| crystal | space group | system | functional | remark | result | expt. |
|---|---|---|---|---|---|---|
| MnTiCl6 | - | sheet, +2.4% biaxial strain in its plane | PBE | - | largest spin moment on one atom 4.386 μB | - |
| bunsenite (NiO) | - | - | r²SCAN | not the ground state | largest spin moment on one atom 1.695 μB | ordered moment = 1.77 μB (rocksalt (cubic), antiferromagnetic, for Ni) |
| tetragonal LiFeF4 | #141 | - | r²SCANh | not the ground state | largest spin moment on one atom 4.332 μB | - |
| HfNiGe | F-43m | on the lattice of HfNiSn | PBEsol | - | largest spin moment on one atom 0.000 μB; Poisson's ratio (Hill average) 0.205; longitudinal speed of sound in a polycrystal 4.309 km/s; transverse speed of sound in a polycrystal 2.624 km/s; elastic Debye temperature 327.1 K | - |
| monoclinic Li3Mn6O13 | #12 | - | PBE+U | - | largest spin moment on one atom 3.430 μB | - |
| orthorhombic CrSBr | #59 | uniaxial [001] strain of +1.6% | B3LYP | - | largest spin moment on one atom 2.816 μB | unstrained CrSBr (orthorhombic FeOCl-type, Pmmn): ordered moment = 3.09 μB (for Cr, 1.8 K, neutron powder diffraction) |
| Ni2Ti2N3F3 | R3 | - | PBE | - | largest spin moment on one atom 1.365 μB | - |
| hcp Ni | P63/mmc | spins alternating (11-20) planes | revTPSS | - | largest spin moment on one atom 0.215 μB | Ni (Fm-3m): ordered moment = 0.62 μB (for Ni, neutron scattering) |
| ZrTiMn4 | P-3m1 | - | PBE | - | largest spin moment on one atom 1.310 μB | - |
| cubic spinel CdCr2O4 | - | FM state | SCAN | - | largest spin moment on one atom 2.878 μB | - |
| orthorhombic GdY3V4O16 | #21 | - | PBE+U | - | largest spin moment on one atom 6.840 μB | - |
| tetragonal Y2Zn2MnO7 | #113 | - | PBE+U | - | largest spin moment on one atom 2.990 μB | - |
| monoclinic TaVS5 | #6 | under 1 GPa pressure | LDA | doubtful | largest spin moment on one atom 0.001 μB | - |
| RbVI2O8 | P-1 | - | PBE+U | - | largest spin moment on one atom 0.000 μB | - |
| MnCdTe2 | R3m | - | PBEsol | not the ground state | largest spin moment on one atom 4.259 μB | - |
| R-phase BiFeO3 | - | - | PBE | - | largest spin moment on one atom 3.522 μB | ordered moment = 3.7 μB (perovskite, for Fe, neutron diffraction) |
| rhombohedral Ba3Mn2O8 | #166 | - | r²SCAN | - | largest spin moment on one atom 1.678 μB | - |
| VSnS2Se2 | - | sheet | LDA | doubtful | largest spin moment on one atom 0.202 μB | - |
| monoclinic KCrF3 | - | -0.8% isotropic strain within the (001) plane | PBE | - | largest spin moment on one atom 3.702 μB; energy relative to the unstrained cell 0.734 meV/atom; mean in-plane stress, positive in tension -0.730 GPa | KCrF3 (C2/m): ordered moment = 3.34 μB (for Cr, at 10 K, by neutron diffraction, on a polycrystal) |
| Ag2MnV2F14 | C2/m | - | PBE+U | - | largest spin moment on one atom 4.620 μB | - |
| cubic Na4MgFe3F12 | #229 | - | PBE+U | - | largest spin moment on one atom 3.790 μB | - |
| monoclinic CaFe2Si4O12 | #5 | - | PBE+U | - | largest spin moment on one atom 4.350 μB | - |
| monoclinic MnNb2O7 | #8 | - | r²SCAN | - | largest spin moment on one atom 2.900 μB | - |
| orthorhombic MgMn2O4 | #70 | - | PBE | - | largest spin moment on one atom 3.536 μB | - |